With r2SCAN+D3(BJ), we obtain for the (0001) surface of lonsdaleite (C) [P63/mmc] (10.4 Å film, hydrogen-capped) a conduction band minimum below the vacuum level of 0.4 eV. Calculations on the In₂GaAsSb₂ (112̄0) surface [P3m1] (4.4 Å thick film) with r²SCAN yield a valence band maximum below the vacuum level of 5.1 eV. Calculations on ZrSSe [P3m1] with rSCAN yield a calculated E_g^dir of 1.487 eV. With r²SCAN, we obtain for In2GaAsP2 [Cc] a unit cell dimension a of 7.131 Å, a lattice constant b of 12.36 Å, a cell parameter along the c axis of 7.092 Å, a theoretical density of 4.908 g/cm3, a mean nearest-neighbour distance of 2.447 Å and a cell angle beta (conventional cell) of 109.2 degrees. With HSE, we obtain for the LuGaO₃ (0 0 1) surface [C2/m] (17.9 Å thick film) a valence band maximum below the vacuum level of 7.4 eV. Calculations on Ba₃Sr₃Pb₂S₂ [P4̄m2] with HSE yield a calculated VBM–CBM gap of 0.0 eV. With MACE-MPA-0 (machine-learned potential), we obtain for Cu2GaAlO4 [P-3m1] a formation energy from the elements of -1.8 eV per atom. Calculations on a neutral H interstitial in Al [Fm-3m] (27-atom cell, from the pure elements) with PET-OMAD-S (machine-learned potential) yield a defect formation energy of 0.7 eV. Calculations on a sheet of SnSSe [C2/m] (3L) with PBE+D3 yield a calculated E_g^dir of 0.886 eV. Calculations on the (11-20) surface of InGaAsBi [R3m] (8.8 Å film) with GGA-PBE yield a valence band maximum below the vacuum level of 4.3 eV. Calculations on NaAgGeS₃ [P2₁] with MACE-MPA-0 (machine-learned potential) yield a formation energy from the elements of -0.5 eV per atom. Calculations on WMnCo₂P₂ [Pmn2₁] with SevenNet-l3i5 (machine-learned potential) yield a mean atomic volume of 12 Å^3/atom. With GGA-PBEsol, we obtain for the MoCrSiGe (0 0 1) surface [P2₁] (4.8 Å thick film) a DOS within ~0.2 eV of E_F of 0.718 states/eV per atom, a spin polarization near E_F of 39.74 % and a largest single-site spin moment (m_max) of 1.814 μB. Calculations on ordered GeS₀.₅Se₀.₅ [Pmc2₁] with rev-vdW-DF2 yield a mean atomic volume of 22 Å^3/atom. Calculations on the (11-20) surface of MgInAlO4 [R3m] (6.6 Å film) with GGA-PBE (remark: doubtful: it includes the strain energy of another functional's geometry) yield a surface energy per unit area of 1.1 J/m². Calculations on the chalcopyrite zinc germanium phosphide (1 1 0) surface (5.8 Å thick film) with r2SCAN+D3(BJ) yield a conduction band minimum below the vacuum level of 5.2 eV. In the lab, ZnGeP2 (I-42d) shows an electron affinity of 3.58 eV. With MACE-MPA-0 (machine-learned potential), we obtain for body-centered cubic vanadium a mean atomic volume of 13 Å^3/atom. Measurements on it find a volume of 13.85 Å³/atom (300 K, diffraction). Calculations on the ordered W₀.₅Mo₀.₅Si₂ (1 0 0) surface [C2/m] (3.9 Å thick film) with LDA yield a workfunction of 4.6 eV. With r²SCAN, we obtain for antifluorite rubidium selenide a unit cell dimension a of 8.049 Å, a theoretical density of 3.183 g/cm3, a mean nearest-neighbour distance of 3.485 Å and a minimum interatomic distance of 3.485 Å. Measurements on it find a = 8.01 Å (quoted from the D'Ans-Lax handbook) and a density of 3.22 g/cm³. With SevenNet-0 (machine-learned potential), we obtain for neutral V_O in rock-salt zinc oxide (54-atom supercell, O-rich conditions) a defect formation energy of 4.5 eV. With GGA-PBEsol, we obtain for the LiMoC₂ (112̄0) surface [R3̄m] (7.7 Å thick film) a DOS within ~0.2 eV of E_F of 0.269 states/eV per atom. With GGA-PBEsol, we obtain for the Th₂Ag (1 0 1) surface [I4/mcm] (6.8 Å thick film) a surface energy per unit area of 1.4 J/m². Calculations on neutral V_S (site 3 of 3) in MgCd₅S₃Se₃ [Pm] (24 atoms/cell) with GGA-PBEsol yield a calculated widest band gap in the vicinity of the Fermi level of 1.332 eV and a calculated HOMO-LUMO energy gap ΔE_HL of 1.332 eV. Calculations on the BaZn₂As₂ (0 1 0) surface [Pnma] (6.3 Å thick film) with LDA yield a valence band maximum below the vacuum level of 4.2 eV. Calculations on the Ca₃H₂I₄ (1 0 0) surface [I4/mmm] (13.4 Å thick film) with MACE-MPA-0+D3(BJ) (machine-learned potential) yield a surface energy per unit area of 0.3 J/m². With GGA-PBEsol, we obtain for the TiRhCoAl (1 1 0) surface [P4mm] (6.4 Å thick film) a DOS within ~0.2 eV of E_F of 0.533 states/eV per atom. Calculations on the In₂GaAlN₄ (0 1 0) surface [Cm] (8.4 Å thick film) with HSE06@PBE yield a conduction band minimum below the vacuum level of 4.3 eV. Calculations on the HfZr₂N₃ (101̄0) surface [P3̄m1] (8.3 Å thick film) with GGA-PBEsol yield a mean nearest-neighbour distance of 2.140 Å, an extent of the slab's atomic coordinates along the surface normal of 7.040 Å and a minimum interatomic distance of 2.020 Å. With MACE-MPA-0+D3(BJ) (machine-learned potential), we obtain for a sheet of Bi₃AsSe₆ [Cm] (1 monolayer) a formation energy from the elements of -0.3 eV per atom. With WC, we obtain for the (11-20) surface of V2CP MAX phase [P63/mmc] (4.6 Å film) (remark: doubtful: it includes the strain energy of another functional's geometry) a surface energy per unit area of 2.9 J/m². With GGA-PBE, we obtain for Sr3Ca5 [I4/mmm] a formation energy from the elements of 0.0 eV per atom. Calculations on the (110) surface of rutile GeO2 [P42/mnm] (6.3 Å film) with GGA-PBE yield a mean nearest-neighbour distance of 1.840 Å, an extent of the slab's atomic coordinates along the surface normal of 5.913 Å and a minimum interatomic distance of 1.804 Å.